[HSE06] BiSc3(BO3)4 (R32): calculated minimum vertical gap between the valence and conduction bands = 5.38 eV, calculated energy gap including spin-orbit interaction = 4.18 eV, density ρ = 4.38 g/cm^3, signed distance to the hull of all other phases (positive above) = 0 meV atom⁻¹
[r2SCAN] Zr3Al (Pm-3m), (111) surface (remark: on (111), with the saddle 0.70 eV below the gas): activation barrier E_a for dissociative adsorption of H2O(g) calculated with the r2SCAN functional = 0.00 eV
[r2SCAN] Fe3Co (P4/mmm): magnetization M = 2.47 μB/atom [expt.: Fe0.75Co0.25 (alloy, Im-3m): saturation moment per atom 2.45 μB (magnetization)]
[G₀W₀@r2SCAN] Sr2LaGa11O20 (Cm): calculated E_g^G₀W₀ = 5.38 eV
[r2SCAN] Sc2Ni2Ge (C2/c): modulus of rigidity (G) = 42 GPa, Young's modulus (Y) = 113 GPa
[HSE06] Cu2GeSe3 (Cc): calculated energy band gap = 0.46 eV [expt.: band gap 0.81 eV (300 K, optical absorption edge)]
[r2SCAN] Ca2Cu3AlGe4 (P-4m2): density ρ = 5.53 g/cm^3, signed distance to the hull of all other phases (positive above) = 11 meV atom⁻¹, energy of cohesion = 3.92 eV/atom, electronic DOS g(E_F) = 0.22 per eV per atom
[G₀W₀@r2SCAN] TlErTe2 (R-3m), atoms: as cut (remark: 4f levels left out): calculated E_g^G₀W₀ = 1.45 eV
[the study of doping limits (r2SCAN+rVV10, against HSE06's band edges)] YCuTe2 (P3m1): CBM energy minus n-type Fermi-level pinning energy = 0.93 eV, p-type Fermi-level pinning energy above the valence-band maximum = -0.19 eV
[r2SCAN] Ca2CuO2Cl2 (I4/mmm): magnetization M = 0.00 μB/atom
[r2SCAN+rVV10] ordered BeTe0.6Se0.4 (I-4m2): bulk modulus B_0 = 68 GPa
[r2SCAN] Cu3GaO6 (C2/m): calculated energy band gap = 0.18 eV